{"formula": "GeVO4", "sg": "I41md", "xc": "r2SCAN+rVV10", "energy of formation [eV/atom]": -2.3}
{"formula": "LuCdSbTe", "sg": "P3m1", "xc": "HSE06", "net moment [μB/atom]": 0.0}
{"formula": "Cs2GeTeO6", "sg": "P-31c", "xc": "r2SCAN+rVV10", "net moment [μB/atom]": 0.0}
{"formula": "Be11CP6", "sg": "R3", "xc": "r²SCAN", "net moment [μB/atom]": 0.0}
{"formula": "BaHgSe2", "sg": "C2/m", "xc": "r2SCAN+rVV10", "volume [Å³/atom]": 33, "experimental value": "BaHgSe2 (Pmc21): volume = 30.76 Å³/atom (153 K, diffraction)"}
{"formula": "RbNdZnO3", "sg": "C2/m", "xc": "HSE06", "remark": "4f levels left out", "calculated band gap [eV]": 4.1}
{"formula": "Tl6SnI10", "sg": "R3", "xc": "r2SCAN+rVV10", "volume [Å³/atom]": 39}
{"formula": "TiPdAl", "sg": "P6_3/mmc", "xc": "r²SCAN", "energy of formation [eV/atom]": -0.7}
{"formula": "MgAl2SiN4", "sg": "I-4", "xc": "HSE06", "calculated least direct gap [eV]": 4.65}
{"formula": "Cs2NaLuF6", "sg": "Fm-3m", "xc": "r²SCAN", "calculated band gap [eV]": 7.1}
{"formula": "PbFCl-type EuOCl", "sg": "P4/nmm", "xc": "r²SCAN", "bulk modulus [GPa]": 73}
{"formula": "Pb2Hf5O12", "sg": "C2", "xc": "PBE", "net moment [μB/atom]": 0.0}